Computed values

DFT (LDA) gives cubic lithium hexafluoroarsenate(V) (Fm-3m) a cell volume per atom of 13 Å³/atom.
DFT-HSE06 gives SrPdP (I41md) a cell volume per atom of 22 Å³/atom.
DFT-PBEsol gives BeZnSeTe (Pmm2) (+1.2% uniaxial strain along [001]) a cell volume per atom of 22 Å³/atom.
PET-MAD-S 1.6+D3(BJ) (machine-learned potential) predicts that tetragonal Al2PAs (P-4m2) has a cell volume per atom of 21 Å³/atom.
DFT (LDA) predicts that rhombohedral SnSi7C8 (R3m) has a cell volume per atom of 11 Å³/atom.
MACE-MPA-0 (machine-learned potential) predicts that Ga3AlSb3As (Pm) has a cell volume per atom of 28 Å³/atom.
PET-OMAD-S (machine-learned potential) predicts that triclinic ZnMg5S2Se2Te2 (P1) has a cell volume per atom of 26 Å³/atom.
PET-MAD-S 1.6 (machine-learned potential) gives orthorhombic GaPd (Pnma) a cell volume per atom of 15 Å³/atom. Measurements on GaPd (P213) find a volume of 14.68 Å³/atom (295 K, diffraction).
WC predicts that orthorhombic Ca2PF (Pmmn) has a cell volume per atom of 21 Å³/atom.
vdW-DF gives zinc-blende cobalt mononitride (at 6 GPa) a cell volume per atom of 10 Å³/atom.
SevenNet-0 (machine-learned potential) predicts that monoclinic BiAg2AsO6 (C2) has a cell volume per atom of 15 Å³/atom.
DFT-HSE06 predicts that SrRhGe3 (I4mm) (at 7.5 GPa) has a cell volume per atom of 19 Å³/atom.